- Ga2 In1 N3 in No. 156, germanium substituting for gallium (site 4 of 4), 8.33% Ge doping: DFT-PBEsol a 3.288 Å, cell parameter along the c axis 16.31 Å, mean dopant-site bond length (CN = 4) 1.914 Å, relative change in mean atomic volume 0.205 %
- α-SnS in No. 62: DFT-PBE a 11.49 Å, lattice parameter b 4.036 Å, cell parameter along the c axis 4.426 Å, D_calc 4.878 g/cc, mean nearest-neighbour distance 2.656 Å, min. internuclear distance 2.656 Å; vs expt.: a = 11.32, b = 4.05, c = 4.242 Å (diffraction, on the paper's own axes), density 5.08 g/cm³ (orthorhombic)
- Al2 Cu1 in No. 164: DFT-PBE a 2.870 Å, cell parameter along the c axis 6.204 Å, D_calc 4.410 g/cc, mean nearest-neighbour distance 2.571 Å, min. internuclear distance 2.571 Å; vs expt.: Al2 Cu1 (θ, I4/mcm): density 4.27 g/cm³
- C5 V1 Zr4 in No. 166: DFT-PBEsol a 3.237 Å, cell parameter along the c axis 39.38 Å